Formula	Space group	System	experiment	Theory	Remark	Result
SrHfO3	P4/mbm	-	SrHfO3 (Pnma): formation enthalpy -1784 kJ/mol (298 K, Kubaschewski's thermochemical tables)	DFT (PBE)	doubtful: it includes the strain energy of another functional's geometry	ΔEf -3.46 eV atom⁻¹
SiS2-type beryllium chloride	-	-	volume 22.58 Å³/atom (diffraction)	PET-OMAD-S+D3(BJ) (machine-learned potential)	-	volume 20.7 Å3/atom
TiCs2Cl3Br3	R3m	-	-	DFT (PBE)	-	volume 32.5 Å3/atom
ordered W0.5Mo0.5N	Pmma	+2.4% biaxial strain in (010), no Poisson relaxation	-	PET-OMat-S (machine-learned potential)	-	elastic strain energy 29.85 meV/atom; direction-averaged in-plane stress σip (positive for tension) 18.61 GPa
Ca3AsCl3	Pm-3m	-	-	AM05	-	hole conductivity effective mass (directional harmonic mean) 0.381 m0
TaNbO5 (tantalum niobium oxide)	I4mm	P = 2 GPa	-	DFT (PBEsol)	doubtful	hole conductivity effective mass (directional harmonic mean) 1.442 m0
Hf2WTiO8 (hafnium tungsten titanium oxide)	Pm	-0.8% (001) biaxial strain	-	DFT (PBEsol)	-	maximum distance from W to its first-shell neighbors 2.043 Å; lattice strain Δd/d0 of the (001) planes 0.975 %
rock-salt manganese(II) oxide	Fm-3m	-	ordered moment 4.61 μB (for Mn, at 2 K, by neutron diffraction, on a powder)	HSE03	not the ground state	largest local magnetic moment (spin contribution) 4.557 Bohr magnetons